DFT results

When an atomically thin sheet of Bi₂S₃ (bismuth sulfide) is calculated with hybrid DFT (HSE06), the EA is 5.04 eV.
We ran DFT (LDA) on Ti8C5 (R-3m) and found that its DOS within ~0.4 eV of EF is 0.479 states/eV per atom.
When SrSnO₃ (strontium tin oxide) (Cmcm) is calculated with MACE-MPA-0 (machine-learned potential), the atomic volume is 13.8 Å3/atom. Measurements on SrSnO3 (Pnma) find a volume of 13.07 Å³/atom (diffraction).
When Hf2ZrSiO8 (Cmmm) is calculated with DFT (r2SCAN), the electron effective mass m* is 1.05 m0.
We ran PBE+U on ReCrO₃F₂ (P2₁/m) and found that its maximum spin magnetic moment on a single atom is 3.680 μ_B.
When intermetallic ThGa (Pnma) is calculated with DFT (r2SCAN), the DOS within ~0.4 eV of EF is 0.825 states/eV per atom.
When intermetallic LiMg (P4/mmm) (fixed LiBi cell) is calculated with DFT-PBEsol, the DOS within ~0.2 eV of EF is 0.432 states/eV per atom, the average Fermi velocity is 9.361 10⁵ m/s, the c11 is 33.55 GPa, the c12 is 1.18 GPa, the c13 is 13.51 GPa and the c33 is 10.36 GPa.
When NiBi2HfO6 (R3) is calculated with DFT-PBEsol, the magnetic moment is 0.20 Bohr magnetons per atom.
When a sheet of In3Ga5Se8 is calculated with r2SCAN+D3(BJ), the electron effective mass m* is 0.19 m0.
When intermetallic Ac₂ZnSn (Fm3̄m) ((001) in-plane biaxial strain of +1%) is calculated with rSCAN, the DOS within ~0.2 eV of EF is 0.807 states/eV per atom and the average Fermi velocity is 3.937 10⁵ m/s.
We ran DFT-PBE on zinc blende CdS (F4̄3m) (ε_biax = +1.5% in the (111) plane, all other strains zero) and found that its calculated bandgap is 0.94 eV. Experimentally, unstrained CdS (cubic, F-43m) has a band gap of 2.5 eV (298 K).
When Sr₂ZrHfO₆ (strontium zirconium hafnium oxide) (Pmm2) is calculated with MACE-MPA-0 (machine-learned potential), the minimum optical phonon frequency ω_min at the Γ point (imaginary modes negative) is 44.55 cm⁻¹.
When Zn₃SSeTe (P3m1) ((0001) in-plane biaxial strain of +1.5%) is calculated with DFT-PBE, the atomic volume is 24.8 Å3/atom.
We ran DFT (r2SCAN) on LaYO3 (P3m1) and found that its ΔHf is -3.79 eV atom⁻¹.
When Ag₄BaN₂ (silver barium nitride) (I4₁/amd) is calculated with PET-MAD-S 1.6 (machine-learned potential), the atomic volume is 19.0 Å3/atom.
We ran DFT (r2SCAN) on Y₂AlSi₂ (yttrium aluminum silicide) (Immm) ((001) in-plane biaxial strain of -0.75%) and found that its DOS within ~0.2 eV of EF is 0.432 states/eV per atom, its strain energy per atom is 1.368 meV atom⁻¹ and its average in-plane stress (σxx + σyy)/2 (tensile > 0) is -1.403 GPa.
We ran DFT-PBE on Cs₂Au₂Br₃Cl₃ (Fmm2) ((100) in-plane biaxial strain of -2.4%) and found that its atomic volume is 34.0 Å3/atom.
We ran rSCAN on MgZn₂O₃ (magnesium zinc oxide) (P3m1) (P3m1 ordered phase, 17% dissimilar pairs) (remark: doubtful: it includes the strain energy of another functional's geometry) and found that its ΔHf is -2.09 eV atom⁻¹.
We ran DFT-PBE on WMoN2 (P-6m2) and found that its density ρ is 12.59 g/cm³, its mean nearest-neighbour distance is 2.177 angstrom, its lattice parameter a is 2.843 angstrom, its c-axis length is 11.60 angstrom and its average distance from the W site to its 6 nearest neighbors is 2.188 angstrom.
When LiMnO₂ (lithium manganese oxide) (Fddd) (ε_biax = -2.25% in the (001) plane, all other strains zero) is calculated with DFT-PBEsol, the calculated bandgap is 0.74 eV.
We ran MACE-MPA-0 (machine-learned potential) on TiWO₅ (titanium tungsten oxide) (Amm2) and found that its minimum optical phonon frequency ω_min at the Γ point (imaginary modes negative) is -364.1 cm⁻¹.
We ran r2SCAN+D3(BJ) on HgBr (mercury bromide) (I4/mmm) (-1.6% uniaxial strain parallel to [100]) and found that its atomic volume is 30.4 Å3/atom. As measured, unstrained HgBr (I4/mmm) has a volume of 30.00 Å³/atom (diffraction).
When zinc blende ZnS (F4̄3m) is calculated with SCAN, the calculated bandgap is 2.71 eV. When ZnS (F-43m) is measured, the band gap is 3.6 eV (sphalerite).
We ran DFT-PBEsol on galaxite (MnAl₂O₄) (remark: not the ground state) and found that its ΔHf is -2.64 eV atom⁻¹. In experiments on MnAl2O4 (Fd-3m), the formation enthalpy is -2100.4 kJ/mol (cubic, 298 K).